TiMoN2 (P4/mmm, no. 123) | RPBE | density of states within about 0.2 eV of the Fermi energy 0.574 states/eV per atom | average v_F 5.422 10⁵ m/s
Na2TiMoO6 (P4/mmm, no. 123) | DFT-r2SCAN (remark: doubtful) | density of states within about 0.2 eV of the Fermi energy 0.080 states/eV per atom
orthorhombic ZnSnN2 (Pna2_1, no. 33) | DFT-PBE | cell volume per atom 14 Å3/atom
InAlSn2O6 (R3, no. 146) | DFT-PBEsol | length of lattice vector a 5.441 Å | length of lattice vector c 14.42 Å | crystallographic density D_x 6.403 g/cm³ | average nearest-neighbor distance ⟨d_NN⟩ 2.008 Å | minimum distance from Sn to its nearest neighbors 2.065 Å | maximum first-shell Sn–neighbour separation r_max 2.247 Å
rutile TiO2 (P4_2/mnm, no. 136), uniaxial strain ∥ [001]: +2%, transverse dimensions constant | DFT-HSE06 | calculated band gap E_g 3.3 eV; vs experimental value: unstrained TiO2 (rutile, P42/mnm): band gap 3.0 eV
Ti5CN4 (C2/m, no. 12), (001) biaxial strain, ε = -2% | MACE-MPA-0 (machine-learned potential) | strain energy per atom 15.16 meV atom⁻¹ | average of the two in-plane principal stresses (tension taken as positive) -13.11 GPa
TiSi2C2Sn (P3m1, no. 156) | rSCAN (remark: doubtful) | spin polarisation in the vicinity of the Fermi level 61.24 %
Li2CdSiSe4 (I-4, no. 82) | MACE-MPA-0 (machine-learned potential) | E_f -0.8 eV/atom
Sr2HfRuO6 (P4/mbm), -1% biaxial strain in the (001) plane | DFT-r2SCAN | length of lattice vector a 5.537 Å | length of lattice vector c 8.201 Å | crystallographic density D_x 7.274 g/cm³ | average nearest-neighbor distance ⟨d_NN⟩ 2.116 Å | minimum distance from Ru to its nearest neighbors 1.960 Å | maximum first-shell Ru–neighbour separation r_max 2.028 Å
Sn3ReS8 (P-6m2, no. 187), using the Mo3ReS8 cell parameters | DFT (LDA) (remark: doubtful) | largest atomic spin magnetic moment 0.000 μ_B
In3Al2GaSe6, isolated sheet | DFT (LDA) (remark: doubtful) | electron affinity χ 4.6 eV
SiO2 (P3_121, no. 152), +3.6% (0001) biaxial strain, out-of-plane dimension fixed | DFT (LDA) | lowest zone-center optical phonon frequency (negative if imaginary) 106.8 1/cm | ε_∞ (isotropic average) 2.433 | long-wavelength refractive index n_∞ averaged over polarisation directions 1.560 | linear birefringence (e-ray index minus o-ray index) 0.000; vs experimental value: unstrained SiO2 (quartz (amethyst), P3121): size of the birefringence 0.009 (single crystal); unstrained SiO2 (quartz, P3121): refractive index 1.553 (at 589.3 nm, 293 K); unstrained SiO2 (α-quartz, P3121): electronic permittivity 2.4
BaMnSb2 (I4/mmm, no. 139), uniaxial [110] strain of +0.75% | DFT-PBE | cell volume per atom 31 Å3/atom; vs experimental value: unstrained BaMnSb2 (I4/mmm): volume 31.22 Å³/atom (diffraction)
ScInN2 (P4/mmm, no. 123) | DFT-PBE | length of lattice vector a 3.255 Å | length of lattice vector c 4.660 Å | crystallographic density D_x 6.317 g/cm³ | average nearest-neighbor distance ⟨d_NN⟩ 2.302 Å
LaNi3 (R-3m), -1% biaxial strain in the (0001) plane | DFT-PBE (remark: doubtful) | density of states within about 0.4 eV of the Fermi energy 0.822 states/eV per atom
NiAs-type TiS | MACE-MPA-0 (machine-learned potential) | cell volume per atom 15 Å3/atom; vs experimental value: volume 15.18 Å³/atom (diffraction)
Li2Au (R3m) | rev-vdW-DF2 | cell volume per atom 17 Å3/atom
Ba2SbI (P4/mmm, no. 123), (001) biaxial strain, ε = +0.8% | LDA+SOC | density of states within about 0.2 eV of the Fermi energy 0.179 states/eV per atom
Mg4Zn3O7 (R-3m) | SevenNet-l3i5 (machine-learned potential) | cell volume per atom 10 Å3/atom
tausonite (SrTiO3), (111) biaxial strain, ε = -1% | DFT-PBEsol | lowest zone-center optical phonon frequency (negative if imaginary) -37.09 1/cm
HgZnSe2 (C2/m, no. 12), using the HgZnTe2 cell parameters | DFT-HSE06 | calculated band gap E_g 0.6 eV
VSn4S9Se (P3m1, no. 156), (0001) biaxial strain, ε = -2.4% | PBE+D3(BJ) | magnetic moment per atom 0.1 μB/atom
LiPtGa2 (Fm-3m, no. 225) | DFT (LDA) | calculated band gap E_g 0.0 eV
MnZnS2 (Cm, no. 8) | RPBE | largest atomic spin magnetic moment 3.958 μ_B
ZrTiSe4 (P-4m2, no. 115), at 0.5 GPa | DFT-PBEsol | volumetric strain -0.588 %
GeSi5C5Sn (P3m1, no. 156), (0001) biaxial strain, ε = -1% | revTPSS | density of states within about 0.4 eV of the Fermi energy 0.130 states/eV per atom
TaWMo2C4 (P-6m2, no. 187) | PET-OMat-S (machine-learned potential) | cell volume per atom 12 Å3/atom
TiVO4, isolated sheet, +1.5% in-plane uniaxial strain perpendicular to the shortest lattice vector | DFT-PBEsol | WF 6.2 eV
Ni3Cu3In2 (Pmm2, no. 25) | PET-OMat-S (machine-learned potential) | lowest zone-center optical phonon frequency (negative if imaginary) 94.17 1/cm
WSn2S6 (P-3m1, no. 164) | PET-OMAD-S (machine-learned potential) (remark: doubtful: it includes the strain energy of another functional's geometry) | E_f -0.4 eV/atom
Mo3ReS8 (P-6m2), at 3 GPa | PBE+D3(BJ) | cell volume per atom 16 Å3/atom
RhPtPb4 (Cmme, no. 67) | MACE-MPA-0 (machine-learned potential) | G_H 20.38 GPa | polycrystalline Young's modulus (Hill) 55.85 GPa | Poisson's ratio (Voigt–Reuss–Hill average) 0.370 | longitudinal acoustic velocity (polycrystalline average) 2.742 km/s | v_t (polycrystal) 1.244 km/s | Debye characteristic temperature from elastic data 145.4 K